Calculated properties

L10 TaIr; HSE12s; wavenumber of the lowest-lying optical phonon at the Brillouin zone centre (negative if imaginary) 127.4 1/cm
Sc2AsBi (#194), at 1.5 GPa; SevenNet-0 (machine-learned potential); wavenumber of the lowest-lying optical phonon at the Brillouin zone centre (negative if imaginary) 49.20 1/cm
antifluorite magnesium silicide, +1% biaxial strain in the (111) plane; r2SCAN; wavenumber of the lowest-lying optical phonon at the Brillouin zone centre (negative if imaginary) 259.8 1/cm
CdHgSe2 (#160); LDA; wavenumber of the lowest-lying optical phonon at the Brillouin zone centre (negative if imaginary) 24.23 1/cm
Al2NP (#156); vdW-DF2; wavenumber of the lowest-lying optical phonon at the Brillouin zone centre (negative if imaginary) 95.16 1/cm
Ti3Sn (Pm-3m), -0.5% uniaxial strain along [111]; HSE06; wavenumber of the lowest-lying optical phonon at the Brillouin zone centre (negative if imaginary) 126.2 1/cm
Ag2GeTe2O (#36); PBEsol; wavenumber of the lowest-lying optical phonon at the Brillouin zone centre (negative if imaginary) 30.06 1/cm
Cs2HgGeSe4 (#121), -1.2% uniaxial strain along [110]; PBEsol; wavenumber of the lowest-lying optical phonon at the Brillouin zone centre (negative if imaginary) 34.51 1/cm; mean high-frequency relative permittivity 5.941; isotropically averaged refractive index n(λ → ∞) 2.438
CdHg3Te4 (#121), +6.75% shear strain between [001] and [110]; Stillinger-Weber (force field); wavenumber of the lowest-lying optical phonon at the Brillouin zone centre (negative if imaginary) 55.76 1/cm
Ti3S4Te2 (#156); r2SCAN+D3(BJ); wavenumber of the lowest-lying optical phonon at the Brillouin zone centre (negative if imaginary) 23.42 1/cm
In2PbI4 (#12); PBEsol; wavenumber of the lowest-lying optical phonon at the Brillouin zone centre (negative if imaginary) 29.05 1/cm; mean high-frequency relative permittivity 6.452; isotropically averaged refractive index n(λ → ∞) 2.540
MoPt5 (P-62m); PET-OMAD-S (machine-learned potential); wavenumber of the lowest-lying optical phonon at the Brillouin zone centre (negative if imaginary) 75.08 1/cm
hexagonal yttrium disilicide, +3.6% shear strain between [0001] and [1-100]; PBEsol; wavenumber of the lowest-lying optical phonon at the Brillouin zone centre (negative if imaginary) 140.2 1/cm
stannic chloride (#15), at 3 GPa; r2SCAN+D3(BJ); wavenumber of the lowest-lying optical phonon at the Brillouin zone centre (negative if imaginary) 50.47 1/cm
Cs3TeO4F (#215), +3% biaxial strain in the (111) plane, other dimensions held; r2SCAN; wavenumber of the lowest-lying optical phonon at the Brillouin zone centre (negative if imaginary) 35.44 1/cm; mean high-frequency relative permittivity 2.372; isotropically averaged refractive index n(λ → ∞) 1.540; birefringence (ne − no) 0.001
BaRaPd2O6 (P3m1); PET-MAD-S 1.6 (machine-learned potential); wavenumber of the lowest-lying optical phonon at the Brillouin zone centre (negative if imaginary) 61.63 1/cm
MgNb2Ti (#123), on the lattice of MgZr2Ti; MACE-MPA-0 (machine-learned potential); wavenumber of the lowest-lying optical phonon at the Brillouin zone centre (negative if imaginary) 83.89 1/cm
Sn2SiGe2 (#160), at 2 GPa; PET-OMat-S (machine-learned potential); wavenumber of the lowest-lying optical phonon at the Brillouin zone centre (negative if imaginary) 26.53 1/cm
Ir2PdCd3 (#65); SevenNet-0 (machine-learned potential); wavenumber of the lowest-lying optical phonon at the Brillouin zone centre (negative if imaginary) 29.57 1/cm
Ge2C3 (#74); r2SCAN; wavenumber of the lowest-lying optical phonon at the Brillouin zone centre (negative if imaginary) -56.73 1/cm
SrMgAg2Si2 (#164); r2SCAN; wavenumber of the lowest-lying optical phonon at the Brillouin zone centre (negative if imaginary) 70.60 1/cm
SnGe7 (#25); PBEsol; wavenumber of the lowest-lying optical phonon at the Brillouin zone centre (negative if imaginary) 54.39 1/cm; average κL at 300 K 23.37 W/m-K; direction-averaged lattice contribution to the thermal conductivity at 300 K with every element isotopically pure 25.17 W/m-K [measured: Ge0.875Sn0.125 (alloy, Fd-3m): thermal conductivity 5.2 W/(m K) (film, 700 nm, 295 K, Raman thermometry)]
TaMnIrNi (#47), on the lattice of VMnIrNi; MACE-MPA-0 (machine-learned potential); wavenumber of the lowest-lying optical phonon at the Brillouin zone centre (negative if imaginary) 116.7 1/cm
ZrSn2Se6 (#148), on the lattice of TiSn2Se6; HSE06+D3(BJ); wavenumber of the lowest-lying optical phonon at the Brillouin zone centre (negative if imaginary) 25.95 1/cm